DFT results

[DFT-PBEsol] gallium aluminum nitride (GaAlN2) [P4/mmm], ε_biax = +1.2% in the (001) plane: calculated smallest direct gap = 1.951 eV
[GLLB-SC] periclase (magnesium oxide): calculated smallest direct gap = 8.275 eV [expt.: band gap 7.8 eV]
[DFT-PBE] scandium gallium aluminum nitride (ScGaAl2N4) [P4mm], uniaxial [001] strain of +2%: calculated smallest direct gap = 0.739 eV
[PBE0] gallium aluminum arsenide (GaAlAs2) [P3m1], uniaxial strain ∥ [0001]: +3.6%, transverse dimensions constant: calculated smallest direct gap = 1.969 eV
[PBEsol+D3(BJ)] CaF2 [Fm-3m], +1% uniaxial strain along [001]: calculated smallest direct gap = 7.563 eV [expt.: unstrained CaF2 (Fm-3m): smallest direct gap 12.1 eV (far-UV reflectance)]
[GW (G0W0 from PBEsol)] rock-salt CaSe [Fm-3m], +2% biaxial strain in the (001) plane: calculated smallest direct gap = 4.511 eV [expt.: unstrained CaSe (NaCl structure, Fm-3m): smallest direct gap 4.9 eV (2 K, at X)]
[GLLB-SC] zinc blende SiGe: calculated smallest direct gap = 2.313 eV
[PBE+D3] B2AsSb [R3m], uniaxial [0001] strain of +1.5%: calculated smallest direct gap = 1.514 eV
[hybrid DFT (HSE06)] gallium aluminum phosphide (Ga3AlP4) [R3m], with the lattice vectors of Ga3AlAs4: calculated smallest direct gap = 1.973 eV
[HSE06@PBE] Ga2BP3 [P3m1]: calculated smallest direct gap = 1.748 eV
[revTPSS] scandium gold oxide (ScAuO2) [P63/mmc], with the lattice vectors of ScAgO2: calculated smallest direct gap = 2.045 eV
[DFT (LDA)] delafossite copper aluminum oxide [R-3m], ε_biax = -3% in the (0001) plane: calculated smallest direct gap = 2.461 eV